First-principles data

rev-vdW-DF2 gives rhombohedral CaHgI2 [R-3m, no. 166] ((11-20) in-plane biaxial strain of +4.5%, no out-of-plane cell relaxation) a ΔE vs. the undeformed cell of 10.16 meV per atom and a mean in-plane stress σ_∥ (positive = tensile) of 0.754 GPa.
DFT-PBEsol gives rhombohedral CsNa2RhCl6 [R-3, no. 148] a cell volume per atom of 30 A^3/atom.
PET-OMAD-S (machine-learned potential) predicts that tetragonal ordered Hg0.5Zn0.5Se [I-42d, no. 122] has a modulus of rigidity (Hill average) of 20.63 GPa, a Hill Young's modulus E_H of 55.14 GPa, an elastic stiffness constant C11 of 72.58 GPa, an elastic stiffness constant C12 of 48.50 GPa, an elastic stiffness constant C13 of 48.15 GPa and an elastic stiffness constant C33 of 71.71 GPa.
DFT-PBEsol gives tetragonal Ba2SrAg [P4/mmm, no. 123] a product of resistivity and electron mean free path, averaged over directions of 24.01 10⁻¹⁶ Ω m², a resistivity–mean free path product in the basal plane of 20.20 10⁻¹⁶ Ω m², a ρ × λ parallel to the c axis of 38.55 10⁻¹⁶ Ω m², a Poisson's ratio (Hill) of 0.256, a longitudinal wave velocity of the polycrystalline aggregate of 2.535 km s⁻¹ and an isotropic aggregate V_S of 1.451 km s⁻¹.
r²SCAN+D3(BJ) gives Ag2ThBr6 [P-31m] a cell volume per atom of 31 A^3/atom.
DFT-HSE06 predicts that triclinic ordered In0.5Ga0.5SbO4 [P-1, no. 2] has a ΔE_f of -1.6 eV per atom.
DFT-HSE06 predicts that CdZn3Se3Te [P3m1] has a cell volume per atom of 26 A^3/atom.
Measurements on InSb (F-43m) find a volume of 33.85 Å³/atom (diffraction). HISS predicts that InSb has a cell volume per atom of 34 A^3/atom.
DFT-r2SCAN gives orthorhombic MoRu [Pmmn, no. 59] a ΔE_f of 0.1 eV per atom.
DFT-PBEsol predicts that KSrSCl [R3m] has a frequency of the lowest Γ-point optical mode (negative values denote imaginary frequencies) of 101.0 1/cm, a direction-averaged optical dielectric constant of 3.353, an average κ_L at 300 K of 2.453 W/mK, a κ_ph(300 K) perpendicular to the c axis of 3.018 W/mK, a κ_ph ∥ c at 300 K of 1.322 W/mK and a κ_l,avg (300 K, no isotope scattering) of 2.472 W/mK.
DFT-r2SCAN predicts that trigonal ordered MgSe0.5Te0.5 [P3m1, no. 156] ((0001)-plane biaxial strain: -1%) has a cell volume per atom of 29 A^3/atom.
PET-OMat-S (machine-learned potential) predicts that orthorhombic Ir6Cd3Al2Ga [Cmmm, no. 65] has an isotropic aggregate V_S of 2.405 km s⁻¹ and an elastic Debye temperature θ_D of 320.9 K.
Experimentally, CdO (rock salt, Fm-3m) has a smallest direct gap of 2.3 eV. HSE12s gives wurtzite CdO a calculated min. direct gap of 1.407 eV.
Experimentally, unstrained In2O3 (R-3c) has a highest zone-centre phonon of 590.3 cm⁻¹ (powder, room-temperature Raman scattering). DFT-PBEsol predicts that corundum-type In2O3 ((11-20)-plane biaxial strain: -1.5%) (remark: without LO-TO splitting) has a top zone-centre optical mode of 603 1/cm.
DFT-PBEsol predicts that rhombohedral Pb4CdS5 [R-3m, no. 166] has a calculated E_gap of 0.4 eV.
vdW-DF gives SnFBr [C2/m] (at 8 GPa) (remark: without LO-TO splitting) a top zone-centre optical mode of 284 1/cm.